Simulation summary

Nb$_{4}$TiN$_{5}$ (space group I4/mmm, tetragonal) by PBE => atomic volume 10.6 Å³ per atom
BaSr$_{3}$BiSb (space group Imm2, orthorhombic) by SevenNet-0 (machine-learned potential) => atomic volume 40.6 Å³ per atom
Al$_{3}$Co (space group Pm$\bar{3}$m, cubic) by MEAM (force field) => atomic volume 13.8 Å³ per atom
GeSiO$_{4}$ (space group P321, trigonal) by SevenNet-l3i5 (machine-learned potential) => atomic volume 17.2 Å³ per atom
gold (space group I4/mmm, tetragonal) by MACE-MPA-0 (machine-learned potential) => atomic volume 18.2 Å³ per atom [measured: Au (Fm-3m): volume = 16.96 Å³/atom (diffraction)]
zinc tin nitride (space group P$\bar{6}$m2, hexagonal) by PET-OMat-S (machine-learned potential) => atomic volume 13.3 Å³ per atom
Sn$_{3}$Si$_{5}$ (space group P$\bar{4}$3m, cubic) by PET-OMAD-S (machine-learned potential) => atomic volume 25.0 Å³ per atom
PbGeF$_{4}$ (space group P2$_{1}$, monoclinic) by r2SCAN+rVV10 (remark: doubtful: it relaxed to a cell whose proportions differ from the given one's by over 8%) => atomic volume 15.1 Å³ per atom
zinc germanium arsenide (space group R3m, rhombohedral) by PBEsol => atomic volume 22.6 Å³ per atom [measured: ZnGeAs2 (I-42d): volume = 22.40 Å³/atom (diffraction)]
manganese (space group Im$\bar{3}$m, cubic) by SevenNet-0 (machine-learned potential) => atomic volume 11.0 Å³ per atom [measured: Mn (I-43m): volume = 12.21 Å³/atom (298 K, diffraction)]
Hg$_{3}$ZnSe$_{2}$Te$_{2}$ (space group Cm, monoclinic) by Stillinger-Weber (force field) => atomic volume 29.3 Å³ per atom
Tl2SeS (space group Ima2) by PBEsol => atomic volume 26.5 Å³ per atom
CdAg$_{3}$ (space group Pm$\bar{3}$m, cubic) by vdW-DF-C09 => atomic volume 17.4 Å³ per atom
TiVO$_{4}$ (space group Pmn2$_{1}$, orthorhombic) by PBEsol => atomic volume 16.1 Å³ per atom
InGa$_{3}$P$_{3}$As (space group Amm2, orthorhombic) by PET-MAD-S 1.6 (machine-learned potential) => atomic volume 22.2 Å³ per atom
GaAlSbBi (space group Cm, monoclinic) by PET-MAD-S 1.6 (machine-learned potential) => atomic volume 30.7 Å³ per atom
Ti$_{2}$GeO$_{6}$ (space group C2, monoclinic) by PBE => atomic volume 18.2 Å³ per atom
Ni$_{2}$TaCo$_{6}$Al$_{3}$ (space group Pmm2, orthorhombic) by MACE-MPA-0 (machine-learned potential) => atomic volume 12.0 Å³ per atom
InGaSb2 (space group P3m1) by SevenNet-l3i5 (machine-learned potential) => atomic volume 33.2 Å³ per atom
TaNbC$_{2}$ (space group P$\bar{3}$m1, trigonal) by PBEsol => atomic volume 11.6 Å³ per atom
Ni$_{2}$CuSn (space group Ama2, orthorhombic) by PET-OMat-S (machine-learned potential) => atomic volume 13.3 Å³ per atom [measured: Ni2CuSn (Fm-3m): volume = 13.05 Å³/atom (diffraction)]
ZnCdS2 (space group P-4m2) by Stillinger-Weber (force field) => atomic volume 22.2 Å³ per atom
zirconium germanate (space group Cmmm, orthorhombic) by LDA => atomic volume 10.9 Å³ per atom [measured: ZrGeO4 (I41/a): volume = 10.41 Å³/atom (diffraction)]
Ca3S2Se (space group P-6m2) by PET-OMat-S (machine-learned potential) => atomic volume 24.6 Å³ per atom
MgC2 (space group I4/mmm) by PBEsol => atomic volume 12.0 Å³ per atom
antiperovskite Y3TlC (space group Pm-3m) by vdW-DF-cx => atomic volume 23.2 Å³ per atom
ScAlO3 (space group R3c) by rigid-ion Morse (force field) => atomic volume 10.0 Å³ per atom [measured: ScAlO3 (Pnma): volume = 9.30 Å³/atom (293 K, diffraction)]
WMo2 (space group C2/m) by PBEsol => atomic volume 15.5 Å³ per atom
SnGeO4 (space group Cmmm) by rVV10 => atomic volume 11.3 Å³ per atom
calcium hydride (space group P4$_{2}$/mnm, tetragonal) by PBEsol => atomic volume 15.2 Å³ per atom [measured: CaH2 (Pnma): volume = 11.98 Å³/atom (diffraction)]
Cs$_{2}$PbSnICl$_{5}$ (space group Pmmm, orthorhombic) by PBE => atomic volume 39.5 Å³ per atom
ilmenite zinc metastannate by PBE => atomic volume 11.9 Å³ per atom